Crystal; Symmetry; Theory; Result; experiment
MgZn₂Te₃ (magnesium zinc telluride); P3m1; GAM; cell volume per atom 32.8 Å³/atom; -
BeCdSSe; Pmc21; r²SCAN; theoretical energy gap 2.47 eV; -
L12 Rh₃Ti; -; PET-OMAD-S (machine-learned potential); cell volume per atom 13.7 Å³/atom; volume 13.96 Å³/atom (diffraction)
MoZnAl2; I-4m2; r2SCAN+rVV10; theoretical energy gap 0.00 eV; -